- ScAlN2 [Cm]: PBEsol average distance between Al and its 6 nearest neighbours 2.114 angstrom
- V2Te3 [R-3, #148]: PBE electronic DOS in a window of about ±0.4 eV centered on the Fermi energy 0.877 states/eV per atom, near-EF spin polarization 78.55 %, largest on-site spin moment 2.050 Bohr magnetons
- CaPbF4 [P21/m]: PBEsol lattice parameter c 7.282 angstrom, conventional unit cell angle β 93.79 degrees
- LuGaO3 [C2/m, #12], neutral Ga self-interstitial, 30-atom host supercell, chemical potentials taken from the elemental phases: PBEsol ΔEf 2.64 eV
- InSbY3Al3N8 [Pm]: PBEsol effective mass of electrons 0.67 mₑ
- ZnSnO3 [C2/m], (001) surface, 6.0 Å film: PBE computed smallest valence-to-conduction band gap at the same k-point 1.948 eV; vs observed: bulk ZnSnO3 (R-3): optical gap = 3.7 eV (at an unstated temperature, by optical absorption)
- ordered GaSe0.5S0.5 [R3m, #160], ultrathin sheet, 3-layer stack: PBE+D3(BJ) average distance from each atom to its closest neighbor 2.419 angstrom, vertical height h between the lowest and highest atoms 20.44 angstrom, mean interlayer distance 7.849 angstrom
- MoP [P63/mmc, #194], neutral missing Mo atom (site 1 of 2), 32-atom supercell: PBEsol electronic DOS in a window of about ±0.4 eV centered on the Fermi energy 0.425 states/eV per atom
- InSb3Se2Te4 [Pm, #6], ultrathin sheet, 2-layer stack: r2SCAN+D4 (remark: doubtful) E_vac − E_VBM 4.57 eV
- Ti3Cr2N5 [R-3m, #166]: vdW-DF2 (remark: not the ground state; doubtful: it includes the strain energy of another functional's geometry) formation enthalpy -1.42 eV atom⁻¹
- PtCoO2(11-20) surface [R-3m, #166], 4.3 Å thick film: PBE electronic DOS in a window of about ±0.2 eV centered on the Fermi energy 0.902 states/eV per atom
- R8 Si [R-3, #148], substitutional Sb atom (site 2 of 2), sublattice concentration 1/32: PBE (remark: doubtful) energy of substitution 0.92 eV
- HfTi2VO8 [Cm, #8]: LDA largest on-site spin moment 0.646 Bohr magnetons
- MgZnGe2O6 [R3, #146]: AM05 effective mass of electrons 0.27 mₑ
- NbSbI [P-6m2]: rev-vdW-DF2 electronic DOS in a window of about ±0.4 eV centered on the Fermi energy 0.672 states/eV per atom
- zinc blende CuBr: PET-MAD-S 1.6 (machine-learned potential) mean atomic volume 22.5 Å³/atom; vs observed: volume = 23.09 Å³/atom (diffraction)
- HgCdSTe [P3m1], (11-20) surface, 6.5 Å film: PBEsol computed smallest valence-to-conduction band gap at the same k-point 1.490 eV
- InAlPAs [R3m, #160], neutral Al self-interstitial, 28-atom supercell: LDA computed widest DOS gap near the Fermi level EF 0.387 eV, computed HOMO-LUMO energy gap ΔEHL 0.000 eV
- CdZn2S3(100) surface [I-4m2, #119], 7.9 Å thick film: PBE average distance from each atom to its closest neighbor 2.345 angstrom, z_max − z_min of the slab's atomic positions 6.368 angstrom, closest atom–atom distance 2.296 angstrom
- ordered AlAs0.5P0.5(11-20) surface [P3m1, #156], 9.9 Å thick film: PBE computed smallest valence-to-conduction band gap at the same k-point 1.843 eV
- zinc blende GaAs(110) surface [F-43m, #216], 14.2 Å thick film: PBE surface formation energy 0.57 J/m^2; vs observed: surface energy = 0.87 J/m² ((110) face, fracture energy, fracture experiments)
- CrNbO4 [I-4m2], (100) surface, 7.7 Å film: LDA net spin moment 0.50 μB per atom
- SiO2 [C2, #5], Al atom occupying a Si lattice site (site 2 of 4), with 12.5% aluminum: PBE total magnetic moment per cell 1 Bohr magnetons, largest on-site spin moment 0.170 Bohr magnetons
- GeTe, Ga substituting for Ge in a sheet, 12.5% Ga: PBEsol (remark: doubtful) work function φ 4.18 eV
- Cd4Hg2SSe5 [Cm, #8], neutral missing Cd atom (site 3 of 4), 36-atom host supercell, chemical potentials taken from the elemental phases: PBE ΔEf 3.16 eV
- TiNbCN(110) surface [P4/mmm, #123], 4.3 Å thick film: PBE electronic DOS in a window of about ±0.2 eV centered on the Fermi energy 0.360 states/eV per atom
- 2H-Ag(0001) surface, 9.5 Å thick film: WC surface formation energy 0.97 J/m^2; vs observed: Ag (Fm-3m): mean surface energy = 1.14 J/m² (crystal-vapour)
- FeB-type TiSi, neutral missing Si atom, 32-atom supercell: PBE electronic DOS in a window of about ±0.4 eV centered on the Fermi energy 0.549 states/eV per atom
- ordered Zr0.5Ti0.5Si(100) surface [P21/m, #11], 5.1 Å thick film: LDA electronic DOS in a window of about ±0.2 eV centered on the Fermi energy 0.693 states/eV per atom
- LiCuClBr [P3m1], (11-20) surface, 3.9 Å film: PBE (remark: doubtful: it includes the strain energy of another functional's geometry) surface formation energy 0.06 J/m^2
- ReRuB4 [P-6m2, #187], neutral missing Re atom, 24-atom supercell: r2SCAN electronic DOS in a window of about ±0.4 eV centered on the Fermi energy 0.302 states/eV per atom
- Al2TeSe [R3m]: HSE06 computed E_gap 1.52 eV